First-principles data

RuNi2Al3 (P4/mmm), (101) surface, slab thickness = 11.2 Å by r²SCAN → average DOS within approximately ±0.2 eV of the Fermi level 0.516 states/eV per atom
Zr2Nb2C3 (R-3m) by DFT-LDA (remark: doubtful: it includes the strain energy of another functional's geometry) → formation energy from the elements -0.7 eV per atom
tetragonal GeO2 by optB86b-vdW → computed largest energy gap near the Fermi level 1.875 eV, computed E_LUMO − E_HOMO 1.875 eV [measured: band gap = 4.68 eV (rutile, 10 K, optical absorption)]
MgY2Ag (Fm-3m), neutral Mg antisite on the Ag site, 32 atoms per supercell by GGA-PBEsol → average DOS within approximately ±0.4 eV of the Fermi level 1.042 states/eV per atom
HgTeCl (P-1), isolated sheet, 3-layer slab by mBEEF → me* 0.20 m₀
PtAu8Ag6 (R-3), (0001) surface, 11.6 Å film by PET-OMAD-S (machine-learned potential) → surface energy 1.0 J/m2
LaTeSe2O (P4/nmm), (101) surface, slab thickness = 7.9 Å by r²SCAN → E_vac − E_CBM 4.0 eV
JBW-type SiO2 by RS-DDH → computed largest energy gap near the Fermi level 10.22 eV, computed E_LUMO − E_HOMO 10.22 eV [measured: SiO2 (quartz, P3121): band gap = 9.0 eV (approximate)]